DFT results

When In4GaN5 (Imm2) is calculated with HSEsol, the calculated energy band gap is 0.75 eV. In experiments on Ga0.2In0.8N (alloy, P63mc), the band gap is 0.98 eV (film, 10 K, photoluminescence).
When a (110) slab of gallium tantalate (GaTaO4) (C2/m) (7.2 Å film) is calculated with HSE12s, the calculated energy band gap is 5.63 eV. Experimentally, bulk GaTaO4 (P2/c) has a band gap of 4.61 eV (powder, diffuse reflectance).
When a thin (10-10)-oriented layer of Be2Re (about 11 Å thick, with Ga for the outermost Be) is calculated with DFT-HSE06, the calculated energy band gap is 0.00 eV.
We ran DFT-HSE06 on tungsten trisulfide (WS3) (Pm-3m) and found that its calculated energy band gap is 0.00 eV.
When a (100) slab of Cu2AlBSe4 (I-4) (13.4 Å film) is calculated with DFT-HSE06, the calculated energy band gap is 1.39 eV.
We ran GAM on MgYPd (P-62m) and found that its calculated energy band gap is 0.00 eV.
We ran DD-RSH-CAM on ordered Mg2TiSi0.5Ge0.5N4 (Pm) and found that its calculated energy band gap is 4.68 eV.
We ran PBEsol+D3(BJ) on ordered BiSbS0.5Te2.5 (P2/m) and found that its calculated energy band gap is 0.15 eV.
We ran CAM-B3LYP on Sr2B4SnPbS12 (P-1) and found that its calculated energy band gap is 3.86 eV.
We ran DFT-HSE06 on Co3Cu (P4/mmm) and found that its calculated energy band gap is 0.00 eV.
We ran DFT-HSE06 on a (11-20) slab of NaHgF3 (R3c) (11.7 Å film) and found that its calculated energy band gap is 3.81 eV.
When a (11-20) slab of In2Ga2N3As (P3m1) (5.3 Å film) is calculated with DFT-HSE06, the calculated energy band gap is 1.09 eV.